Computed values

Task: estimate the rVV10 result for In2ZrF6 (P-3m1, No. 164).
Answer: lowest optical phonon at the zone centre (negative if imaginary) 26.44 cm⁻¹

Task: estimate the PET-OMat-S+D3(BJ) (machine-learned potential) result for Bi3SbSe2Te4 (R3m, No. 160) (+1.5% strain along [1-100], no Poisson relaxation).
Answer: energy relative to the unstrained cell 1.483 meV/atom and uniaxial stress, positive in tension 0.937 GPa

Q: What does WC give for GaAlNAs (R3m, No. 160)?
A: The density of states within about 0.2 eV of the Fermi level is 0.146 states/eV per atom.

Q: What does vdW-DF-cx give for BaMgLa2O5 (Immm)?
A: The electron effective mass is 0.85 m_e.

Q: What does MACE-MPA-0 (machine-learned potential) give for VRu2Zn (P4/mmm)?
A: The bulk modulus is 228 GPa.

As measured, unstrained RbIO3 (R3m) has an optical gap of 4.0 eV (at an unstated temperature).
Q: What does PBE0-1/3+SOC give for RbIO3 (Pmn2_1, No. 31) (in the CsIO3 lattice)?
A: The calculated band gap is 5.88 eV.

Q: What does r2SCAN+rVV10 give for Ca3Al2S6 (R3, No. 146)?
A: The volume is 24.4 Å³/atom.

Q: What does DFT-HSE06 give for Ga3B2As5 (Imm2, No. 44)?
A: The formation energy is -0.19 eV/atom.

Q: What does DFT-HSE06 give for Zr3Ga (P63/mmc)?
A: The bulk modulus is 104 GPa.

Q: What does MACE-MPA-0 (machine-learned potential) give for LiSrZnF6 (P312) (+1.5% biaxial strain in the (0001) plane)?
A: The volume is 14.4 Å³/atom.

Q: What does DFT-r2SCAN give for ZnLaSn (P4/nmm, No. 129) (in the MgLaSn lattice)?
A: The density of states within about 0.2 eV of the Fermi level is 0.736 states/eV per atom, the Drude plasma energy (mean over directions) is 3.210 eV, the Drude plasma energy (in the basal plane) is 3.609 eV, the Drude plasma energy (along c) is 2.205 eV, the resistivity times mean free path, ρλ (mean over directions) is 20.10 10⁻¹⁶ Ω m² and the resistivity times mean free path, ρλ (in the basal plane) is 17.06 10⁻¹⁶ Ω m².

Q: What does SCAN+rVV10 give for Sn2SeS3 (R-3m, No. 166) ((0001) plane strained biaxially by -2.4%)?
A: The calculated band gap is 0.97 eV.